We ran HISS on Li2ZrY (space group Fm-3m) (cell parameters taken from YZrZn2) and found that its computed band gap is 0.00 eV. We ran r²SCAN+rVV10 on CuGeSiP3 (space group Cm) and found that its computed band gap is 0.00 eV. When magnesium metavanadate (MgV2O6) (space group C2/m) is calculated with PBE0-1/3 (remark: doubtful: a label or description may not fit the structure that was computed), the computed band gap is 5.69 eV. In experiments on CuGaSe2 (I-42d), the band gap is 1.67 eV (chalcopyrite, direct). When chalcopyrite copper gallium selenide (space group I-42d) is calculated with HSE06, the computed band gap is 1.37 eV. We ran HSE06 on Zn3BeO4 (space group I-42m) (external pressure of 5 GPa) and found that its computed band gap is 3.46 eV. We ran HSE06 on ZnRb2O2 (space group Ibam) (cell parameters taken from K2ZnO2) and found that its computed band gap is 4.18 eV. When Y4Cu4O4SSe3 (space group P4mm) is calculated with HSE06, the computed band gap is 2.67 eV. Experiment gives PbHfO3 (perovskite, Pbam) a band gap of 3.4 eV (optical measurement). We ran PBEsol on lead hafnate (PbHfO3) (space group P21/m) and found that its computed band gap is 2.33 eV. In the lab, unstrained Mn3Pt (cubic L1_2, Pm-3m) shows a band gap of 0 eV (metallic, no gap). We ran HSE06 on L12 Mn3Pt (space group Pm-3m) (-1.2% uniaxial strain along [110]) and found that its computed band gap is 0.00 eV. When KMg4As3 (space group R-3m) is calculated with r2SCAN, the computed band gap is 1.36 eV. We ran evGW@r²SCAN on TaRb2CsTe4 (space group I-42m) and found that its computed band gap is 3.32 eV. We ran DD-r²SCANH on GaCd2CuSe4 (space group I-4) and found that its computed band gap is 1.25 eV.